Computed values

CaNbVO6 (Cm) by PBEsol -> calculated Eg 2.58 eV
NbFeP (F-43m) by PBEsol (remark: doubtful) -> relative permittivity εr (electronic contribution, averaged over directions) 22.00, isotropic average of the lattice thermal conductivity tensor at 300 K 31.72 W/(m·K), isotropic average of the lattice thermal conductivity tensor at 300 K in the absence of isotopic disorder 32.13 W/(m·K), directionally averaged long-wavelength refractive index 4.691
Nb2SeS (Pmm2) by rev-vdW-DF2 -> volume 17.0 Å^3/atom
Ba4CaTe5 (R-3m), lattice fixed to that of Ba4SrTe5 by HSE06 -> calculated direct band gap 2.857 eV
Cs3Li3Bi2 (R-3m) by WC -> ΔHf -0.54 eV atom⁻¹
MgCd2ZnO4 (R3m) by PBEsol -> elastic constant C44 15.04 GPa, ν_VRH 0.405, longitudinal acoustic velocity (polycrystalline average) 5.026 km s⁻¹, transverse sound velocity vt of the polycrystalline aggregate 2.012 km s⁻¹, Debye temperature derived from elastic moduli 282.4 K
Cd4S3Se (I4/mmm) by AM05 -> ΔHf -0.45 eV atom⁻¹
CdGaAsSe (R3m) by r2SCAN -> ΔHf -0.57 eV atom⁻¹
Ba4MgSn (P4/mmm) by HSE06 -> volume 49.2 Å^3/atom
Mn2FeSi (P4/mmm), lattice fixed to that of Mn2FeZn by PBEsol -> mean nearest-neighbor separation 2.472 Å, average Si-site bond length (14 nearest neighbors) 2.635 Å
MgCd4ZnSe6 (P3m1) by PET-MAD-S 1.6 (machine-learned potential) -> compression modulus 50 GPa
PbMg4Te3Se2 (C2/m) by PBEsol -> ΔHf -0.85 eV atom⁻¹
BeZn3SSe3 (P3m1) by r2SCAN+D4 -> conduction-band effective mass 0.19 m0
C11b Ti2Pd, under biaxial strain of -0.75% in the (110) plane by HSE06 -> volume 15.7 Å^3/atom [experimental value: unstrained Ti2Pd (I4/mmm): volume = 16.00 Å³/atom (diffraction)]
Ti3Co2Ag (P4/mmm) by EAM (force field) (remark: doubtful: it relaxed to a cell whose proportions differ from the given one's by over 8%) -> highest Γ-point phonon frequency of the simulation cell 310.8 1/cm
Ge2N2O (Cmc21), +2% [010] uniaxial strain, lateral dimensions fixed by BEEF-vdW -> calculated Eg 2.50 eV